Simulation summary

GGA-PBEsol run on NbPtS2Se2 (space group Pm), sheet, 1 layer finished: average DOS within approximately ±0.2 eV of the Fermi level = 0.588 states/eV per atom
rVV10 run on Pt₂SnSTe₃Se₂ (space group Cm, monoclinic) (remark: doubtful: it relaxed to a cell whose proportions differ from the given one's by over 8%) finished: average DOS within approximately ±0.4 eV of the Fermi level = 0.352 states/eV per atom, excess enthalpy over a mechanical mixture of Cm SnPt₂SSe₅ and Cm SnPt₂STe₅ = 21.26 meV per atom
r2SCAN meta-GGA run on Ni3Sn (space group P63/mmc), Ta substituting for Ni, 1 in 18 finished: substitution energy = 0.34 eV
GGA-PBEsol run on AgZn2MnS4 (space group I-42m), Ga substituting for Zn, 1 in 8 finished: substitution energy = -0.31 eV
GGA-PBEsol run on BiIn₂Au₂(100) (space group Cmc2₁, orthorhombic), 6.4 Å film finished: specific surface energy = 0.63 J m-2
r2SCAN meta-GGA run on CaCuIn (space group P31m), neutral Cu vacancy (next to 3 Ca and 6 In), 27-atom cell finished: average DOS within approximately ±0.4 eV of the Fermi level = 0.526 states/eV per atom
HSE06 hybrid DFT run on NiC4N2H8O4 (space group C2/m), sheet, 2 layers finished: net magnetic moment μ = 0.11 μ_B/atom
GGA-PBEsol run on Co₃WTi₄ (space group P4/mmm, tetragonal) finished: min. optical phonon freq. at Γ (imag. as negative) = 68.63 cm⁻¹
r2SCAN meta-GGA run on Cu₄AgF₈ (space group C2/m, monoclinic), neutral Cu monovacancy (site 1 of 2), 26-atom cell finished: mean radial shift ⟨Δr⟩ of the defect's first neighbours (negative if inward) = 0.128 Å, largest host-atom relaxation distance = 0.714 Å
HSE06 hybrid DFT run on Al₂Pt₄LaMg (space group R3̄m, rhombohedral), neutral La on the Mg site, 32-atom cell finished: average DOS within approximately ±0.4 eV of the Fermi level = 0.351 states/eV per atom
HSE06 hybrid DFT run on tetragonal silver indium diselenide, Mo-for-In substitution, 1 in 8 finished: calculated width of the largest electronic gap close to EF = 0.221 eV, net magnetic moment of the simulation cell (spin only) = 1.001 μ_B, highest spin magnetic moment among all atomic sites = 0.836 μ_B; vs experiment: undoped AgInSe2 (I-42d): band gap 1.18 eV
GGA-PBEsol run on rock salt lithium iodide, Se-for-I substitution, 1 in 27 finished: substitution energy = 2.23 eV
HSE03 run on Au₄PdY (space group R3m, rhombohedral), Cd-for-Au substitution (6-fold site), 25% Cd finished: average DOS within approximately ±0.4 eV of the Fermi level = 0.375 states/eV per atom
HSE06 hybrid DFT run on Au₁₂Ge (space group Im3̄, cubic) finished: average DOS within approximately ±0.4 eV of the Fermi level = 0.278 states/eV per atom
SOGGA11 run on Ba₄As (space group I4/m, tetragonal) finished: average DOS within approximately ±0.4 eV of the Fermi level = 1.005 states/eV per atom
GGA-PBEsol run on Rh4NiZnIn2 (space group P4/mmm), Sn substituting for In (site 2 of 2), 25% Sn finished: average DOS within approximately ±0.4 eV of the Fermi level = 0.720 states/eV per atom, degree of spin polarisation around EF = -35.58 %, net magnetic moment of the simulation cell (spin only) = 3.154 μ_B, highest spin magnetic moment among all atomic sites = 0.800 μ_B
M06-SX run on ordered In₀.₂₅Ga₀.₇₅N (space group P4̄m2, tetragonal), neutral Ga on the In site, 32-atom cell finished: calculated width of the largest electronic gap close to EF = 2.472 eV, calculated energy of the lowest unoccupied state relative to the highest occupied state = 2.472 eV; vs experiment: In0.25Ga0.75N (alloy, P63mc): band gap 2.55 eV (film, 105 nm, 295 K, optical transmission)
GGA-PBEsol run on RuCs₂F₂I₂Br₂ (space group Fmmm, orthorhombic) finished: volume = 33.9 Å^3/atom
HSE06 hybrid DFT run on Ga₃CuBa (space group I4mm, tetragonal) finished: calculated energy band gap = 0.00 eV
HSE06 hybrid DFT run on Pt₂Nb(110) (space group I4/mmm, tetragonal), 7.2 Å film finished: calculated energy band gap = 0.00 eV
DFT-LDA run on L12 Pd₃Ti(311), 7.0 Å film finished: work function φ = 4.62 eV
HISS run on Sn2Mo2S5Se3 (space group Cm) finished: calculated Eg^dir = 1.195 eV
r2SCAN meta-GGA run on Al₄PAsSb₂ (space group P3m1, trigonal), neutral Al monovacancy (next to 3 P and 1 Sb), 32-atom cell (remark: doubtful: the moment doesn't fit the electron count, so bands are partly filled on this k-mesh) finished: net magnetic moment of the simulation cell (spin only) = 1.444 μ_B, highest spin magnetic moment among all atomic sites = 0.343 μ_B
HSE06 hybrid DFT run on zinc orthosilicate-II, Pb-for-Zn substitution, 1 in 8 finished: substitution energy = 2.02 eV
GGA-PBEsol run on Cd₃PbSe₄ (space group Cm, monoclinic) finished: Debye temperature ΘD from the average sound velocity = 141.0 K, directionally averaged hole effective mass (harmonic mean) = 0.596 m_e
r2SCAN meta-GGA run on silver(I) sulfide (Ag₂S) (space group P2₁2₁2₁, orthorhombic), (001) face, 3.5 Å film finished: specific surface energy = 0.44 J m-2
r²SCAN+D3(BJ) run on Hf3S2SeTe3 (space group Cm), Bi substituting for Hf (next to 2 S, 1 Se and 3 Te), 1 in 9 finished: unit-cell edge length a = 14.91 Å, b-axis lattice constant = 3.836 Å, unit cell dimension c = 9.238 Å, average distance from the dopant site to its 6 nearest neighbors = 2.942 Å, volume change per atom = 2.031 %
r2SCAN meta-GGA run on layered RhLiO₂ (space group R3̄m, rhombohedral), Mg-for-Li substitution, 1 in 13 finished: unit-cell edge length a = 3.048 Å, unit cell dimension c = 14.13 Å, average distance from the dopant site to its 6 nearest neighbors = 2.109 Å, volume change per atom = 0.805 %
r²SCAN+SOC run on In₆Zr₅Mg (space group P1̄, triclinic), neutral Zr monovacancy (next to 8 In, 1 Mg and 3 Zr), 24-atom cell, from the pure elements (remark: doubtful: it includes the strain energy of another functional's geometry) finished: ΔEf = 1.20 eV
MS0 run on Pd₈Te₇Cl (space group Pmm2, orthorhombic), middle pair (remark: doubtful: it includes the strain energy of another functional's geometry) finished: defect–defect interaction energy (negative if attractive) = 0.257 eV
BEEF-vdW run on Sc2BiTe (space group R-3m) finished: elastic stiffness constant C13 = 40.97 GPa, elastic stiffness constant C33 = 81.20 GPa, elastic stiffness constant C44 = 44.61 GPa, Poisson's ratio (Voigt–Reuss–Hill average) = 0.260, polycrystalline longitudinal sound velocity = 3.821 km s⁻¹, polycrystalline transverse sound velocity = 2.175 km s⁻¹
SevenNet-l3i5 (machine-learned potential) run on iridium monosilicide (IrSi) (space group P2₁/c, monoclinic), (010) face, 6.8 Å film finished: specific surface energy = 1.37 J m-2